Simulation summary

| formula | space group | case | observed | theory | remark | mean atomic volume [Å³ per atom] |
|---|---|---|---|---|---|---|
| osbornite (titanium(III) nitride) | - | - | volume 9.49 Å³/atom (diffraction) | r²SCAN | - | 9.5 |
| monoclinic ordered ReS0.25Te1.75 | Cm | - | - | optB88-vdW | - | 25.5 |
| trigonal Mn6O | P-31m | [0001] axis strained uniaxially by +1.5% | - | PBEsol | - | 9.9 |
| orthorhombic MoW2N3 | Imm2 | ordered Imm2 structure with 42% unlike-atom pairs | - | r²SCAN | - | 10.2 |
| orthorhombic Ti2WHfO8 | Pmmm | - | - | SevenNet-l3i5 (machine-learned potential) | - | 11.7 |
| cubic InSr2PO6 | Fm-3m | - | - | PBE+D2 | - | 11.7 |
| orthorhombic diphosphorus pentaselenide | Fdd2 | under biaxial strain of +1.2% in the (100) plane | unstrained P2Se5 (P21/c): volume 26.97 Å³/atom (295 K, diffraction) | PET-OMAD-S (machine-learned potential) | - | 28.4 |
| cubic gallium monoselenide | Fm-3m | - | GaSe (P63/mmc): volume 24.13 Å³/atom (diffraction) | PBE+D4 | - | 20.1 |
| tetragonal ordered CdHf0.5Zr0.5O3 | P4/mmm | under 10 GPa pressure | - | PBEsol | - | 12.8 |
| Sc2AlGaN4 | Cm | - | - | AM05 | - | 10.2 |
| L12 YPd3 | Pm-3m | - | volume 16.83 Å³/atom (diffraction) | r²SCAN+rVV10 | - | 17.0 |
| CuO | P63/mmc | at 4.5 GPa | CuO (C2/c) at ambient pressure: volume 9.85 Å³/atom (diffraction) | PBE+D3(BJ) | - | 11.5 |
| ilmenite-type MnCoO3 | - | - | - | SevenNet-l3i5 (machine-learned potential) | - | 10.1 |
| tetragonal ordered W0.5Mo0.5VO5 | P-4 | [100] axis strained uniaxially by -1% | - | PET-OMat-S+D3(BJ) (machine-learned potential) | - | 13.5 |
| Ni4SiGe3 | Pmn21 | +1% uniaxial strain along [001] | - | LDA | - | 12.5 |
| hexagonal Sn2NiFe | P6/mmm | under 6 GPa pressure | - | PET-OMat-S (machine-learned potential) | - | 16.9 |
| TiTa | Cmmm | - | - | PET-MAD-S 1.6 (machine-learned potential) | doubtful: it relaxed to a cell whose proportions differ from the given one's by over 8% | 17.6 |
| trigonal ordered In0.5Ga0.5Se0.75Te0.25 | P3m1 | under biaxial strain of -4.5% in the (0001) plane | - | PBE+D3(BJ) | - | 26.3 |
| hexagonal close-packed elemental lithium | - | - | volume 21.34 Å³/atom (78 K, diffraction) | PBE | - | 20.3 |
| InAl3Sb4 | Amm2 | - | - | PBE | - | 31.7 |
| 2H-zinc monosulfide | - | - | volume 19.81 Å³/atom (diffraction) | PBEsol+D3 | - | 18.7 |
| hexagonal tantalum diboride | - | under biaxial strain of -0.75% in the (0001) plane | unstrained TaB2 (P6/mmm): volume 8.81 Å³/atom (diffraction) | PBEsol | - | 9.0 |
| CoCuAl2 | P4/mmm | at 7.5 GPa | - | EAM (force field) | - | 12.6 |
| trigonal ordered Mg0.5Zn0.5Te | P3m1 | - | - | SevenNet-l3i5 (machine-learned potential) | - | 32.1 |
| alpha-caesium chloride | Pm-3m | - | volume 34.84 Å³/atom (diffraction) | PBE | - | 35.0 |
| orthorhombic SnTiBa2O6 | Pmm2 | - | - | PBE | - | 14.1 |
| tetragonal SnCaO2S | P4/mmm | - | - | PBE | - | 17.1 |
| cubic perovskite strontium tin oxide | - | under 2.5 GPa pressure | SrSnO3 (Pnma) at ambient pressure: volume 13.07 Å³/atom (diffraction) | r²SCAN | - | 13.2 |
| tetragonal NbCs3O8 | I-42m | - | - | SevenNet-0 (machine-learned potential) | - | 20.4 |
| orthorhombic ordered NbTi3Si3.5Ge0.5 | Pmmm | under 2 GPa pressure | - | PBEsol | - | 14.5 |
| tetragonal Be2Li2CTe | P4mm | under 15 GPa pressure | - | PW91 | - | 11.0 |
| monoclinic Pb2SnO6 | C2/m | - | - | SevenNet-0 (machine-learned potential) | - | 13.6 |